DFT results

Within DFT-r2SCAN, Hf₂Mg₂C (P-3m1) is found to have an E_form of -0.45 eV per atom. W₄RuZn₃O₁₆ (P2/c) was studied in r2SCAN+U, where its crystal density equals 8.13 g/cm3 and its energy above the convex hull of competing phases equals 37 meV per atom. Within DFT-r2SCAN, a neutral oxygen-site vacancy in MoMgSr₂O₆ (I4/m) (O-rich regime) is found to have a defect formation energy of 4.83 eV. Zn₃P₂S₈ (P-4n2) was studied in DFT-HSE06, where its calculated VBM–CBM gap equals 3.46 eV. As measured, it has a band gap of 3.12 eV (optical).